Calculated properties

Calculations on GaSnAs2 [R-3m, rhombohedral] (at 7.5 GPa) with r2SCAN+D3(BJ)-ATM (remark: doubtful) yield a mean Fermi velocity of 10.59 10⁵ m/s. Calculations on Ag2Pb [Fm-3m, cubic] with revPBE+D3(BJ) yield a mean Fermi velocity of 10.89 10⁵ m/s. Calculations on MnFeCo2 [P2/m, monoclinic] (+2.4% biaxial strain in the (010) plane) with PBEsol yield a mean Fermi velocity of 2.537 10⁵ m/s, a spin polarisation near the Fermi level of -2.00 %, a largest spin moment on one atom of 2.513 μB, an energy relative to the unstrained cell of 11.98 meV/atom and a mean in-plane stress, positive in tension of 7.252 GPa. Calculations on HfSiCSn [Pmm2, orthorhombic] with PBEsol (remark: doubtful) yield a mean Fermi velocity of 3.268 10⁵ m/s. Calculations on AuSn3 [Pm-3m, cubic] with rSCAN yield a mean Fermi velocity of 9.504 10⁵ m/s. With PBE, we obtain for Cd3Ti [Fm-3m] (at 8 GPa) a mean Fermi velocity of 2.823 10⁵ m/s. With BLYP, we obtain for hcp lanthanum (+1.6% biaxial strain in the (0001) plane, other dimensions held) (remark: doubtful) a mean Fermi velocity of 3.028 10⁵ m/s. With LDA (VWN), we obtain for 1T-iridium ditelluride (remark: doubtful) a mean Fermi velocity of 5.873 10⁵ m/s. With LDA, we obtain for titanium trialuminide (TiAl3) [Pm-3m, cubic] (on the lattice of HfAl3) (remark: doubtful) a mean Fermi velocity of 4.884 10⁵ m/s. Calculations on HgSb3 [Pm-3m, cubic] (on the lattice of HgBi3) with PBE+SOC (remark: doubtful) yield a mean Fermi velocity of 4.708 10⁵ m/s. With PBE, we obtain for Ni3Pt [Pm-3m, cubic] (on the lattice of Ni3Fe) (remark: doubtful) a mean Fermi velocity of 2.756 10⁵ m/s. Calculations on Mn2STe [P-6m2, hexagonal] with LDA yield a mean Fermi velocity of 2.965 10⁵ m/s and a largest spin moment on one atom of 3.761 μB. Calculations on ZnCuO2 [P4mm, tetragonal] with LDA yield a mean Fermi velocity of 5.212 10⁵ m/s. Calculations on NiSc [Pm-3m, cubic] (+3% biaxial strain in the (001) plane, other dimensions held) with PBEsol yield a mean Fermi velocity of 5.895 10⁵ m/s, an energy relative to the unstrained cell of 21.09 meV/atom and a mean in-plane stress, positive in tension of 7.103 GPa. Calculations on AuSbSn2 [P-3m1] with PBEsol (remark: doubtful) yield a mean Fermi velocity of 10.19 10⁵ m/s. With PBE, we obtain for PdCoO2 delafossite a mean Fermi velocity of 4.952 10⁵ m/s. With PBE, we obtain for L12 Ni3Ge a mean Fermi velocity of 1.592 10⁵ m/s, a shear modulus (Hill average) of 86.00 GPa, a Young's modulus (Hill average) of 224.0 GPa, an elastic constant C11 of 273.7 GPa, an elastic constant C12 of 146.7 GPa and an elastic constant C44 of 105.4 GPa. In the lab, it shows a C11 of 263 GPa (single crystal), a C12 of 143 GPa (single crystal) and a C44 of 103 GPa (single crystal). Calculations on hafnium nitride (HfN) [P63/mmc, hexagonal] (-0.8% uniaxial strain along [0001]) with PBEsol (remark: doubtful) yield a mean Fermi velocity of 6.589 10⁵ m/s. With r²SCAN, we obtain for Ag2InSn [P-6m2, hexagonal] (remark: doubtful) a mean Fermi velocity of 9.844 10⁵ m/s. Calculations on AgGaSn [I4mm, tetragonal] (+1% biaxial strain in the (001) plane) with LDA (remark: doubtful) yield a mean Fermi velocity of 10.62 10⁵ m/s. Calculations on AuIn [P4/mmm, tetragonal] (+3% uniaxial strain along [001], other dimensions held) with PBE (remark: doubtful) yield a mean Fermi velocity of 11.04 10⁵ m/s. With SCAN, we obtain for Eu2STe [P4/mmm] a mean Fermi velocity of 1.350 10⁵ m/s and a largest spin moment on one atom of 6.650 μB. Calculations on AgSn3 [Pm-3m] (+3% shear strain between [001] and [110]) with PBEsol yield a mean Fermi velocity of 8.156 10⁵ m/s. Calculations on HfTiGe2 [Cmmm, orthorhombic] (on the lattice of HfTiSi2) with PBE (remark: doubtful) yield a mean Fermi velocity of 3.716 10⁵ m/s.